Computed values

Calculations on TaMo₄W (Amm2, No. 38) with HSE06 yield a density of states N(E) averaged over approximately EF ± 0.4 eV of 0.393 states/eV per atom, a highest zone-center phonon frequency of the computed cell of 260.8 cm-1 and a formation energy referenced to the Cmmm phases of Ta₅W and Mo₅W of -97.47 meV per atom. With HSE06, we obtain for ordered GaP₀.₇₅As₀.₂₅ (P3m1, No. 156) (-0.5% biaxial strain in the (11-20) plane) a calculated minimum direct energy gap of 1.783 eV. With AM05, we obtain for Ca₃SnGe₂Te₆ (P1, No. 1) (remark: doubtful: it includes the strain energy of another functional's geometry) a formation energy from the elements of -0.86 eV per atom. Calculations on InAgSn₈ (C222, No. 21) with LDA yield a density of states N(E) averaged over approximately EF ± 0.2 eV of 0.491 states/eV per atom. As measured, unstrained LaGaO3 (Pnma) has a band gap of 4.4 eV. Calculations on rhombohedral LaGaO₃ (R3̄c, No. 167) (-3% uniaxial strain along [0001]) with r2SCAN yield a calculated VBM–CBM gap of 4.44 eV. Calculations on CaGa₂ (P6₃/mmc, No. 194) with HSE06 yield a calculated VBM–CBM gap of 0.00 eV. With PBEsol, we obtain for In₄I₂BrCl (Cm, No. 8) a transverse elastic wave velocity in the polycrystal of 1.188 km s⁻¹ and a θD from the mean sound velocity of 118.0 K. With HSE06, we obtain for AgGa₂AsS₂ (I4̄m2, No. 119) a unit-cell edge length a of 3.885 Å, a c of 17.71 Å, a theoretical density of 4.798 g cm⁻³, an average distance from each atom to its closest neighbor of 2.391 Å and an average bond length from Ag to its 4 closest atoms of 2.570 Å. With r2SCAN+SOC, we obtain for Nb5Ru (P4/mmm) a density of states N(E) averaged over approximately EF ± 0.2 eV of 0.768 states/eV per atom. Calculations on CaAlNbIr₂ (I4̄m2, No. 119) with r2SCAN-L yield a calculated VBM–CBM gap of 0.00 eV. As measured, SnS2 (P-3m1) has a band gap of 2.3 eV (hexagonal). With vdW-DF3-opt1, we obtain for 2H-SnS₂ a calculated VBM–CBM gap of 1.04 eV. Calculations on Na₂LiRhH₆ (P3̄m1, No. 164) (+0.8% biaxial strain in the (0001) plane) with HSE06 yield a calculated minimum direct energy gap of 4.278 eV, a strain energy of 0.272 meV per atom and a mean in-plane stress (negative in compression) of 0.468 GPa. Calculations on RhPtCu₂Te₈ (C2/m, No. 12) with HSE06 yield a volume per atom of 25.3 A^3/atom. With r2SCAN+SOC, we obtain for In3GaS2Se4 (P1) (remark: doubtful: it includes the strain energy of another functional's geometry) a formation energy referenced to the Imm2 phases of Ga₂SSe₂ and In₂SSe₂ of 2.635 meV per atom. Calculations on Ag₂Ga₂SSe₃ (C2, No. 5) with HSE06 yield a formation energy from the elements of -0.59 eV per atom. Calculations on LaSc3O6 (R3) with HSE06 yield a calculated VBM–CBM gap of 6.06 eV. With r2SCAN, we obtain for ordered Sc₀.₇₅Al₀.₂₅N (I4/mmm, No. 139) (at 10 GPa) (remark: without LO-TO splitting) a highest-frequency Γ mode without LO–TO splitting of 644 cm-1. When unstrained SnS (orthorhombic, Pnma) is measured, the smallest direct gap is 1.3 eV. With B1WC, we obtain for orthorhombic SnS (Pnma, No. 62) (-2.4% biaxial strain in the (010) plane) a calculated minimum direct energy gap of 1.675 eV. Calculations on Zr2NbIn (P4/mmm) with PBEsol yield a unit-cell edge length a of 3.517 Å, a c of 6.652 Å, a theoretical density of 7.876 g cm⁻³ and an average distance from each atom to its closest neighbor of 2.963 Å. With r2SCAN, we obtain for Sc₂Ga (I4/mmm, No. 139) (remark: doubtful) a c-axis resistivity–mean free path product of 25.15 10⁻¹⁶ Ω m². With r2SCAN, we obtain for ordered Mg₀.₇₅Hg₀.₂₅Te (P4̄3m, No. 215) (at 6 GPa) a unit-cell edge length a of 6.233 Å, a theoretical density of 5.376 g cm⁻³, an average distance from each atom to its closest neighbor of 2.690 Å, a minimum first-shell distance around Mg of 2.680 Å, a longest Mg–X distance (X = first-shell neighbor) of 2.680 Å and a ΔV/V of -11.37 %. Experiment gives V2AlC (P63/mmc) a formation enthalpy of -188.3 kJ/mol (298 K, from measured equilibrium temperature). With BEEF-vdW, we obtain for V₂AlC (R3m, No. 160) a formation energy from the elements of -0.52 eV per atom. Calculations on Zr₂VC₃ (Immm, No. 71) with HSE06 yield a calculated VBM–CBM gap of 0.00 eV. With r2SCAN, we obtain for Ag₂CdSiSe₃Te (Cm, No. 8) (-1.5% biaxial strain in the (100) plane) (remark: without LO-TO splitting) a highest-frequency Γ mode without LO–TO splitting of 409 cm-1. In the lab, Ga0.75Al0.25N (alloy) shows an optical gap of 4.2 eV (film, nanostructure, 10 K, approximate absorption edge, waveguide layer in GaN quantum dot heterostructure, photoluminescence excitation). With DD-RSH-CAM, we obtain for ordered Ga₀.₇₅Al₀.₂₅N (P4̄3m, No. 215) (+1.6% uniaxial strain along [001]) a calculated VBM–CBM gap of 4.01 eV. With r2SCAN, we obtain for ScPtAgIn (F4̄3m, No. 216) (remark: doubtful: two programs disagree under PBEsol) an electron-phonon interaction constant lambda of 0.508. With PBEsol, we obtain for Na₂PdS₂ (Cmc2₁, No. 36) (remark: without LO-TO splitting) a highest-frequency Γ mode without LO–TO splitting of 331 cm-1. Calculations on Ti₂WCu (P4/mmm, No. 123) with PET-OMat-S (machine-learned potential) (remark: without LO-TO splitting) yield a highest-frequency Γ mode without LO–TO splitting of 290 cm-1. With r2SCAN, we obtain for LuGeS (P4/nmm, No. 129) a unit-cell edge length a of 3.706 Å, a c of 8.598 Å, a theoretical density of 7.866 g cm⁻³, an average distance from each atom to its closest neighbor of 2.683 Å and an average bond length from Ge to its 4 closest atoms of 2.620 Å. Calculations on Pd₅Cu (P6̄2m, No. 189) with PET-MAD-S 1.6 (machine-learned potential) yield a formation energy from the elements of -0.02 eV per atom. With PET-OMat-S+D3(BJ) (machine-learned potential), we obtain for BiSb₃SeTe₅ (Pm, No. 6) (remark: without LO-TO splitting) a highest-frequency Γ mode without LO–TO splitting of 166 cm-1. Calculations on beta-PbO (Pbcm, No. 57) with r2SCAN+rVV10 (remark: without LO-TO splitting) yield a highest-frequency Γ mode without LO–TO splitting of 443 cm-1.